First-principles data

Compound	Symmetry	Functional	Result	lab value
BNi2	I4/mcm	PBE0	lattice constant a 4.893 Å; lattice constant c 4.253 Å	a = 4.991, c = 4.247 Å (C16)
CrB-type PtZr	-	DFT (r2SCAN)	lattice constant a 3.443 Å; unit-cell parameter b 10.398 Å; lattice constant c 4.276 Å	-
K2ZnSn2Se6	P4/ncc	DFT (PBE)	lattice constant a 8.465 Å; lattice constant c 19.877 Å	a = 8.151, c = 19.57 Å (293 K, diffraction)
GaMo4S8	F-43m	RPBE	lattice constant a 9.913 Å	a = 9.74 Å (diffraction)
Ge3O11Pb5	P3	HSEsol	lattice constant a 10.212 Å; lattice constant c 10.640 Å	a = 10.229, c = 10.663 Å (298 K, diffraction)
ZnWO4	P2/c	AM05	lattice constant a 4.679 Å; unit-cell parameter b 5.738 Å; lattice constant c 4.911 Å; unit cell parameter beta 90.81 °	a = 4.693, b = 5.721, c = 4.928 Å (diffraction, on the paper's own axes)
D022 TiAl3	I4/mmm	DFT (PBE)	lattice constant a 3.846 Å; lattice constant c 8.620 Å	a = 3.846, c = 8.594 Å (D0_22)
tongbaite (C2Cr3)	-	DFT (PBE)	lattice constant a 5.480 Å; unit-cell parameter b 2.788 Å; lattice constant c 11.461 Å	a = 5.553 Å (on the paper's own axes)
NaCl-type CsF	-	BEEF-vdW	lattice constant a 6.211 Å	a = 6.01 Å (rock-salt, 298 K)
MnP-type PdGe	Pnma	revTPSS	lattice constant a 5.758 Å; unit-cell parameter b 3.510 Å; lattice constant c 6.236 Å	a = 5.782, b = 3.481, c = 6.259 Å (diffraction, on the paper's own axes)
RbPb2Br5	I4/mcm	r2SCAN+rVV10	lattice constant a 8.394 Å; lattice constant c 14.410 Å	a = 8.43, c = 14.5 Å (K3_4)
Ca2Fe2O5	Pnma	optB86b-vdW	lattice constant a 5.426 Å; unit-cell parameter b 14.693 Å; lattice constant c 5.538 Å	a = 5.426, c = 5.597 Å (powder, 295 K, X-ray Rietveld refinement, on the paper's own axes)